Calculated properties

We ran MACE-MPA-0 (machine-learned potential) on hexagonal Nb2Fe3Co (space group P63/mmc, #194) and found that its lowest optical phonon frequency at Γ (imaginary shown as negative) is 77.62 cm⁻¹. We ran DFT-HSE06 on CoNiAgCu (space group Pmm2) and found that its enthalpy of formation is 0.11 eV atom⁻¹. When W4Mo3 (space group R-3m) (+2.4% biaxial strain in the (0001) plane) is calculated with DFT-r2SCAN, the strain along the (0001) plane normal is -1.888 %. When monoclinic Ce2CoGe (space group P21/m, #11) is calculated with MACE-MPA-0 (machine-learned potential), the enthalpy of formation is -0.49 eV atom⁻¹. When tetragonal CoNi2Ga (space group P4/mmm, #123) ((001) biaxial strain, ε∥ = -3%, ε⊥ = 0) is calculated with DFT-PBEsol, the lowest optical phonon frequency at Γ (imaginary shown as negative) is 182.7 cm⁻¹. When a sheet of Pb4Se3Te is calculated with HSEsol (remark: doubtful), the electron affinity χ is 3.11 eV. When tetragonal TaW6Ru (space group P4/mmm, #123) is calculated with HSE12s, the atomic volume is 15.7 Å³/atom. Measurements on BiFeO3 (perovskite) find a saturation moment per atom of 0.01 μB (in a saturating field, 5 K, weak ferromagnetism of canted antiferromagnet, epitaxial film, SQUID magnetometry). When T-phase bismuth ferrite (ε = +3% along [100], all other strain components zero) is calculated with r²SCAN+rVV10, the net magnetization is 0.00 μ_B/atom. When tetragonal ordered ZnS0.8Te0.2 (space group I-4, #82) is calculated with DFT (LDA), the atomic volume is 20.0 Å³/atom. Experiment gives Kr (Fm-3m) an optical gap of 10.17 eV (n=1 exciton in vacuum-ultraviolet absorption). When Kr (space group Im-3m) is calculated with HSE06+D3, the computed Eg^dir is 8.641 eV. When triclinic SnAu2H8 (space group P-1, #2) is calculated with r²SCAN+D3(BJ), the atomic volume is 11.1 Å³/atom. When monoclinic MgCd3Zn2O6 (space group Cm, #8) is calculated with DFT-HSE06, the density ρ is 5.798 g/cm3, the average nearest-neighbor distance ⟨dNN⟩ is 2.029 Å, the lattice parameter a is 18.18 Å, the b is 3.411 Å, the c-axis lattice parameter is 5.435 Å and the conventional-cell β is 90.16 degrees.